Computed values

At the WC level, NbV2Zn3 (C2/m) shows a D(E) averaged from about 0.2 eV below to about 0.2 eV above EF of 0.721 states/eV per atom.

According to HSE06 hybrid DFT, La4P3Se (I4/mmm, tetragonal) (at the lattice parameters of Y4P3Se) has a D(E) averaged from about 0.2 eV below to about 0.2 eV above EF of 0.189 states/eV per atom.

At the r²SCAN+D3(BJ)-ATM level, Rh2PdZn3 (P4/mmm) shows a calculated VBM–CBM gap of 0.00 eV.

According to BEEF-vdW, Au2In2Sb (P-3m1) (remark: doubtful) has a D(E) averaged from about 0.2 eV below to about 0.2 eV above EF of 0.420 states/eV per atom.

According to DFT (PBEsol), ScHf5 (P-62m) has a V/N of 21.7 Å^3/atom.

At the PET-OMat-S (machine-learned potential) level, MgCd5Pt4Au2 (I4/mmm, tetragonal) shows a heat of formation of -0.36 eV atom⁻¹.

According to PET-MAD-S 1.6 (machine-learned potential), Mg3Hf4Zr2 (P-1, triclinic) (at 2 GPa) has a V/N of 22.2 Å^3/atom.

At the DFT (PBEsol) level, face-centered cubic Sr shows a modulus of rigidity (Hill average) of 6.41 GPa, a VRH Young's modulus of 16.44 GPa, a C11 of 15.89 GPa, a C12 of 10.92 GPa, a C44 of 11.83 GPa and a Poisson's ratio (Voigt–Reuss–Hill average) of 0.282. In the lab, Sr (Fm-3m) shows a shear modulus of 6.08 GPa, a Young's modulus of 15.7 GPa (α (A1), 298 K), a C11 of 14.7 GPa (single crystal, 298 K), a C12 of 12.04 GPa (from measured phonon spectra), a C44 of 9.9 GPa (from measured phonon spectra) and a Poisson's ratio of 0.28 (α (A1), 298 K).

According to DFT-LDA, InGa3AsSb3 (R3m) (-1.5% biaxial strain in the (0001) plane) has a calculated VBM–CBM gap of 0.00 eV.

According to HSE06 hybrid DFT, LiSrP (R-3m, rhombohedral) has a calculated min. direct gap of 2.053 eV.

According to PET-OMAD-S (machine-learned potential), ordered Sn0.25Ge0.125Si0.625 (Cmm2, orthorhombic) has a modulus of rigidity (Hill average) of 33.93 GPa, a VRH Young's modulus of 87.47 GPa, a Poisson's ratio (Voigt–Reuss–Hill average) of 0.289, an empirically predicted hardness HV of 5.124 GPa, a longitudinal acoustic velocity (polycrystalline average) of 5.362 km/s and a shear sound speed (polycrystalline) of 2.922 km/s.

At the DFT-LDA level, Bi4Al3GaO12 (P-1, triclinic) shows a hole eff. mass (directional harmonic avg.) of 1.485 mₑ.

At the PET-OMat-S (machine-learned potential) level, NbPt2 (Immm) (remark: without LO-TO splitting) shows a highest optical phonon frequency at Γ of 185 cm⁻¹.

At the MACE-MPA-0 (machine-learned potential) level, Ba2Fe2Rh2BiAs3 (C2, monoclinic) (remark: doubtful: it relaxed to a cell whose proportions differ from the given one's by over 8%) shows a lowest ω_opt(Γ) (< 0 if imaginary) of 45.57 cm⁻¹.

According to PET-OMat-S (machine-learned potential), Sr2NiAuN (P4/mmm) has a heat of formation of -0.65 eV atom⁻¹.

At the HSE06 hybrid DFT level, half-Heusler HfPtGe (F-43m) shows a C44 of 90.73 GPa, a Poisson's ratio (Voigt–Reuss–Hill average) of 0.309, a longitudinal acoustic velocity (polycrystalline average) of 4.519 km/s, a shear sound speed (polycrystalline) of 2.376 km/s and an elastic-constant Debye temperature TD of 295.3 K.

At the optB86b-vdW level, ordered In0.8Ga0.2P (I-4, tetragonal) (uniaxial strain ε = -4.5% along [100]) shows a calculated VBM–CBM gap of 0.58 eV. Experimentally, unstrained In0.8Ga0.2P (alloy, F-43m) has a band gap of 1.54 eV (single crystal, 300 K, direct, absorption).

According to OFR2, AsOBr (P4/nmm, tetragonal) has a conduction-band effective mass of 0.26 mₑ.

At the MS-PBEl level, CaAg2S2 (I41/amd) (remark: doubtful) shows a hole eff. mass (directional harmonic avg.) of 0.421 mₑ.

According to DFT (PBEsol), HgZn5S3Se3 (P3m1, trigonal) (remark: without LO-TO splitting) has a highest optical phonon frequency at Γ of 328 cm⁻¹.

According to DFT (PBEsol), ScZn2SbO6 (R3, rhombohedral) has a total (electronic + ionic) dielectric constant of 20.0.

At the BEEF-vdW level, CdHg3ZnS5 (R3m, rhombohedral) (at 1.5 GPa) shows a V/N of 25.3 Å^3/atom.

According to r²SCAN+D3(BJ), Ga3AlP3As (Amm2) has a calculated VBM–CBM gap of 1.66 eV.

At the DFT-LDA level, CdPbGe2P4 (I-4, tetragonal) (remark: doubtful: it includes the strain energy of another functional's geometry) shows a heat of formation of 0.11 eV atom⁻¹.

According to r2SCAN meta-GGA, PtAu2Al (I4/mcm, tetragonal) has a heat of formation of -0.36 eV atom⁻¹.

According to SevenNet-0 (machine-learned potential), TiZnNi6 (Cmmm, orthorhombic) has a lowest ω_opt(Γ) (< 0 if imaginary) of 114.6 cm⁻¹.

According to HSE06 hybrid DFT, Heusler Co2MnGa (uniaxial strain ε = +0.8% along [110]) (remark: doubtful; without LO-TO splitting) has a highest optical phonon frequency at Γ of 255 cm⁻¹. When Co2MnGa (Fm-3m) is measured, the highest zone-centre phonon is 260 cm⁻¹ (film, room-temperature infrared reflectance and transmittance).

According to rSCAN, LiAlS2 (I-42d, tetragonal) has a heat of formation of -1.50 eV atom⁻¹.

According to DFT (PBEsol), Ta6AgPd3 (Amm2, orthorhombic) (at the lattice parameters of Ta6AgAu3) has a calculated VBM–CBM gap of 0.00 eV.

At the r²SCAN+SOC level, Sn2Mo2SSe7 (P3m1) shows a D(E) averaged from about 0.4 eV below to about 0.4 eV above EF of 0.216 states/eV per atom.

At the HSE06 hybrid DFT level, AlB2-type VB2 (P6/mmm) (+1.5% shear strain between [0001] and [1-100]) shows a D(E) averaged from about 0.2 eV below to about 0.2 eV above EF of 0.302 states/eV per atom, a ⟨vF⟩ of 6.214 10⁵ m/s, an E_strained − E_unstrained of 1.377 meV/atom and a τ_shear of 3.836 GPa.

At the PBEsol+D3(BJ) level, chalcopyrite MgGeP2 shows a calculated VBM–CBM gap of 1.40 eV. Measurements on MgGeP2 (sphalerite, F-43m) find a band gap of 2.0 eV.